Simulation summary

TaAgCu in P4/nmm by PET-OMat-S (machine-learned potential) -> heat of formation 0.1 eV/atom
Lu$_6$Te$_2$S in C2/m by DFT-r2SCAN -> heat of formation -1.0 eV/atom
Cu$_{12}$Ga$_3$Ge in Fmm2, biaxially strained by -0.5% in the (100) plane by MACE-MPA-0 (machine-learned potential) -> E$_{strain}$ 0.429 meV/atom, average in-plane stress (σ$_{xx}$ + σ$_{yy}$)/2 (tensile > 0) -1.098 GPa
C$_6$H$_{12}$N$_3$OP in R3m, pressure: 8 GPa by HSE06+D3 -> cell length a 8.452 Å, lattice constant c 6.956 Å, calculated density 2.005 g cm⁻³, mean distance to the closest neighbouring atom 1.167 Å, shortest C–neighbor distance in the first coordination shell 1.082 Å, longest C–neighbour distance in the first coordination sphere 1.090 Å; vs experimental value: C6H12N3OP (R3m) at ambient pressure: a = 9.28, c = 7.301 Å (diffraction)
CdHg$_2$S$_2$Se in Cmc2$_1$, pressure: 3 GPa by GAM -> calculated min. direct gap 0.217 eV
CaAlBr$_6$ in Fm$\bar{3}$m by r²SCAN-L -> cell volume per atom 38 Å3/atom
Nb$_4$Ga$_3$ in P6/mmm, uniaxially strained by +1% along [1$\bar{1}$00] by DFT (LDA) -> cell volume per atom 16 Å3/atom
V2Se3 in C2/m, +1.6% uniaxial strain along [010] by vdW-DF-C09 -> calculated band gap 0.0 eV
NbMo8 in I4/mmm, +1% biaxial strain in the (001) plane by DFT-HSE06 -> near-Fermi-level density of states (DOS, window half-width ≈ 0.2 eV) 0.405 states/eV per atom
Pb$_2$SSe in I4$_1$/amd by DFT-HSE06 -> calculated min. direct gap 0.837 eV; vs experimental value: PbS0.5Se0.5 (alloy, Fm-3m): band gap 0.33 eV (300 K)
Cu$_2$Pd$_2$In$_3$Sn in Pmm2 by DFT (LDA) -> near-Fermi-level density of states (DOS, window half-width ≈ 0.2 eV) 0.361 states/eV per atom
Pt5AgSe in P4/mmm by SevenNet-0 (machine-learned potential) -> bulk modulus B 181 GPa
BaZrF$_6$ in Fm$\bar{3}$m, biaxially strained by -2.25% in the (110) plane by DFT-PBEsol -> calculated band gap 7.1 eV
HfGeO4 in Cmmm, -3.6% biaxial strain in the (100) plane, other dimensions held by DFT-HSE06 -> calculated min. direct gap 3.677 eV, optical transition energy (median) 12.91 eV, E$_{strain}$ 60.46 meV/atom, average in-plane stress (σ$_{xx}$ + σ$_{yy}$)/2 (tensile > 0) -26.94 GPa
C40 MoSi$_2$, biaxially strained by +0.8% in the (10$\bar{1}$0) plane by DFT-r2SCAN -> E$_{strain}$ 2.645 meV/atom, average in-plane stress (σ$_{xx}$ + σ$_{yy}$)/2 (tensile > 0) 4.070 GPa
C$_{14}$H$_{12}$N$_2$S$_4$ in P$\bar{1}$, pressure: 2 GPa by DFT (LDA) (remark: doubtful) -> average electron effective mass 1.95 mₑ